First-principles data

Calculations on InSe (#58) with DFT-PBEsol yield a bulk elastic modulus of 33 GPa. In experiments on InSe (3-layer polytype, R3m), the bulk modulus is 24 GPa (single crystal, single-crystal X-ray diffraction under pressure).
With hybrid DFT (HSE06), we obtain for VNi<sub>2</sub>Si<sub>3</sub> (#115) a bulk elastic modulus of 183 GPa.
Calculations on Mg2PtAg (P4/mmm) with SevenNet-l3i5 (machine-learned potential) yield a bulk elastic modulus of 96 GPa.
Calculations on Hf<sub>2</sub>RuNi (#123) with DFT-PBEsol yield a bulk elastic modulus of 185 GPa.
Calculations on Cd2Zn2SSe3 (R3m) with DFT-PBEsol yield a bulk elastic modulus of 59 GPa.
Calculations on Pt<sub>5</sub>Cu<sub>4</sub> (#139) with MACE-MPA-0 (machine-learned potential) yield a bulk elastic modulus of 193 GPa.
Calculations on BaCaTiSnO<sub>6</sub> (#216) with rigid-ion Morse (force field) yield a bulk elastic modulus of 162 GPa.
Calculations on CaAs3 (C2/m) with DFT-PBEsol yield a bulk elastic modulus of 47 GPa.
With SevenNet-0 (machine-learned potential), we obtain for BaSrCdSb<sub>2</sub> (#8) (remark: doubtful: it relaxed to a cell whose proportions differ from the given one's by over 8%) a bulk elastic modulus of 24 GPa.
With DFT-PBEsol, we obtain for YAgSSe (#166) a bulk elastic modulus of 71 GPa.
With DFT-PBEsol, we obtain for Mg<sub>3</sub>CdZr<sub>4</sub>Zn<sub>4</sub> (#107) a bulk elastic modulus of 75 GPa.
With DFT-PBEsol, we obtain for Mg<sub>2</sub>HgZnTe<sub>3</sub>S (#8) a bulk elastic modulus of 44 GPa.
Calculations on Hg5SSe4 (I4/mmm) with DFT-PBEsol yield a bulk elastic modulus of 73 GPa.
Calculations on Ba2MgF6 (P-3m1) with SevenNet-0+D3(BJ) (machine-learned potential) yield a bulk elastic modulus of 71 GPa.
Calculations on Ba<sub>2</sub>HfPtO<sub>6</sub> (#225) with DFT-PBEsol yield a bulk elastic modulus of 179 GPa.
With DFT-PBEsol, we obtain for ZrSc<sub>3</sub>Mo<sub>6</sub>Cr<sub>2</sub> (#160) a bulk elastic modulus of 177 GPa.
With MACE-MPA-0 (machine-learned potential), we obtain for Ta2V3 (Fmmm) a bulk elastic modulus of 196 GPa.
Calculations on HgZnSeTe (#160) with DFT-PBEsol yield a bulk elastic modulus of 48 GPa.
With DFT-PBEsol, we obtain for Ag<sub>2</sub>CdS<sub>4</sub> (#88) a bulk elastic modulus of 68 GPa.
Calculations on PtZn2Al (Pmmn) with PET-OMAD-S (machine-learned potential) yield a bulk elastic modulus of 132 GPa.
Calculations on YCuOSe (#129) with PET-OMat-S (machine-learned potential) yield a bulk elastic modulus of 80 GPa.
With DFT-PBEsol, we obtain for MgYIr<sub>4</sub> (#216) a bulk elastic modulus of 216 GPa.
Calculations on SrZrAg<sub>2</sub> (#123) with DFT-PBEsol yield a bulk elastic modulus of 62 GPa.
With PET-OMat-S (machine-learned potential), we obtain for Ni<sub>2</sub>AuIn (#123) a bulk elastic modulus of 143 GPa.
Calculations on AgRhS<sub>2</sub> (#166) with MACE-MPA-0 (machine-learned potential) yield a bulk elastic modulus of 64 GPa.
With DFT (r2SCAN), we obtain for Ba<sub>9</sub>Te<sub>2</sub>Se (#12) a bulk elastic modulus of 13 GPa.
Calculations on face-centered cubic Ru with DFT (r2SCAN) yield a bulk elastic modulus of 335 GPa. When Ru (P63/mmc) is measured, the bulk modulus is 310.6 GPa (single crystal, 298 K, Reuss value from single-crystal elastic constants).
Calculations on Hg<sub>4</sub>S<sub>3</sub>Se (#156) with PET-MAD-S 1.6 (machine-learned potential) yield a bulk elastic modulus of 52 GPa.
Calculations on Ta2MnFeRu4 (I4/mmm) with PET-OMat-S (machine-learned potential) yield a bulk elastic modulus of 240 GPa.
With DFT-PBEsol, we obtain for La<sub>2</sub>N (#164) a bulk elastic modulus of 44 GPa.
Calculations on NbWSnP (Imm2) with DFT-PBEsol yield a bulk elastic modulus of 174 GPa.
Calculations on SrRbH2F (P4/mmm, #123) with DFT (LDA) yield a bulk elastic modulus of 31 GPa.